hexagonal ReS2Se2W in P-6m2, #187, under an applied pressure of 6 GPa by PBE+D3(BJ) => calculated band gap 0.00 eV
monoclinic ClFK2O4S2 in Pm, #6, uniaxial strain ε = -3% along [100] by r²SCAN => calculated band gap 1.90 eV
stannite Cu2HgGeS4 in I-42m, +0.75% uniaxial strain along [110] by mBJ => calculated band gap 0.57 eV; vs measured: unstrained Cu2HgGeS4 (high-temperature orthorhombic, Pmn21): band gap 1.6 eV
trigonal MoSSe3W in P3m1, #156, -2.25% isotropic strain within the (0001) plane by GGA-PBE => calculated band gap 0.79 eV
monoclinic NbO4Ta in P2_1/c, #14 by RPBE => calculated band gap 0.00 eV
orthorhombic GaN2Sc in Pna2_1, #33 by HSE => calculated band gap 4.44 eV
GaAlN2 in P3m1 by PBE0 => calculated band gap 4.87 eV
rhombohedral CdSeSnTe in R3m, #160 by r2SCAN+rVV10+SOC => calculated band gap 0.00 eV
2H-SSeW, -1% isotropic strain within the (0001) plane by rev-vdW-DF2 => calculated band gap 0.91 eV; vs measured: SSeW (P3m1): optical gap 1.9 eV (film, 1 layer, 0 K, photoluminescence)
ScInAl4N6 in Cm, -0.75% biaxial strain in the (010) plane by GGA-PBEsol => calculated band gap 2.87 eV
MgCo2O4 in Fd-3m, started as Fd-3m by r2SCAN0 => calculated band gap 5.54 eV
zinc-blende SZn in F-43m, #216 by DFT-LDA => calculated band gap 1.97 eV; vs measured: band gap 3.54 eV (zincblende, 300 K, direct)
Mg4CdZnO6 in P2/m, at 8 GPa by HSE06@PBE => calculated band gap 4.37 eV
ScInYN3 in P-3m1 by GGA-PBEsol => calculated band gap 0.53 eV
rhombohedral CaFe2HfO6 in R32, #155 by revTPSS => calculated band gap 0.00 eV
monoclinic S3Se7Sn5 in Cm, #8, +2.4% isotropic strain within the (010) plane by PBE+D3(BJ) => calculated band gap 0.55 eV
monoclinic GaIn3Se3Te in Cm, #8, uniaxial strain ε = +1% along [001] by HSE06@PBE => calculated band gap 0.80 eV
stishovite (O2Si), under an applied pressure of 4 GPa by GGA-PBE => calculated band gap 5.08 eV; vs measured: O2Si (P42/mnm) at ambient pressure: optical gap 8.75 eV (single crystal, 290 K, optical absorption threshold)
Ga3Al3N5Sb in P3m1 by r2SCAN+D3(BJ) => calculated band gap 0.00 eV
orthorhombic O3PbTi in Amm2, #38, cell parameters taken from PbZrO3 by GW (G0W0@PBE) => calculated band gap 4.03 eV
cubic HfO4Si in F-43m, #216, -2.25% isotropic strain within the (001) plane by GW (G0W0@PBE) => calculated band gap 6.90 eV; vs measured: unstrained HfO4Si (amorphous): band gap 6.0 eV
orthorhombic AlCu6Ge in Pmm2, #25, cell parameters taken from Cu6AlSn by DFT-LDA => calculated band gap 0.00 eV
Pb4Zn2SeTe5 in Pm by HSE06@PBE => calculated band gap 0.94 eV
tetragonal O6SnSr2Zr in P4/mmm, #123, under an applied pressure of 3 GPa by PBE0@PBE => calculated band gap 4.96 eV
rhombohedral GeSi6Sn in R3m, #160 by GGA-PBE => calculated band gap 0.25 eV
tetragonal CsHf2O6Y in P4/mmm, #123 by GGA-PBEsol => calculated band gap 2.85 eV
chalcopyrite GeP2Zn, uniaxial strain ε = +1% along [001] by HSE06@PBE => calculated band gap 1.88 eV; vs measured: unstrained GeP2Zn (chalcopyrite, I-42d): band gap 2.2 eV (298 K)
monoclinic Ag5Au3Sn8 in Pm, #6 by LDA+SOC => calculated band gap 0.00 eV
MgGeZnO3 in P3m1 by HSE => calculated band gap 1.14 eV
monoclinic AlBiS3 in P2_1/m, #11 by GGA-PBEsol => calculated band gap 1.35 eV
trigonal Mg3SSeTe in P3m1, #156, under an applied pressure of 0.5 GPa by HSE03 => calculated band gap 2.08 eV
cubic Ge2O6TaTi in Fm-3m, #225, under an applied pressure of 16 GPa by LDA (VWN) => calculated band gap 0.00 eV